Computed values

| Compound | Symmetry | System | Theory | Mean atomic volume [Å³/atom] | lab value |
|---|---|---|---|---|---|
| Al₃Ga₂P₂Sb₃ | R3m | at p = 3 GPa | r2SCAN+SOC | 24.4 | - |
| Sn₄NiPd | P4/mmm | - | HSE06 | 21.3 | - |
| 1T-NiLi₂O₂ | - | - | CHGNet 0.3.0 (machine-learned potential) | 8.7 | NiLi2O2 (Immm): volume = 9.39 Å³/atom (diffraction) |
| TlCs₃F₄ | R3m | - | r2SCAN | 26.4 | - |
| AlIn₄CuTe₈ | P4̄2m | - | PBEsol | 32.9 | - |
| In2PtAg | P4/mmm | - | optB88-vdW | 19.6 | - |
| Cd₄RbP₂As | R3̄m | (0001) plane strained biaxially by +1% | PBEsol | 25.5 | - |
| Ba2GeI6 | R-3m | - | optPBE-vdW | 47.7 | - |
| MgNbTi₂ | P4/mmm | - | PBEsol | 18.0 | - |
| IrO2 | P42/mnm | +1% uniaxial strain along [100] | revTPSS | 10.8 | unstrained IrO2 (P42/mnm): volume = 10.68 Å³/atom (diffraction) |
| AlInZr₂ | P4/mmm | - | PET-OMAD-S (machine-learned potential) | 20.0 | - |
| Mg2ScGe | P4/mmm | - | r2SCAN | 19.4 | - |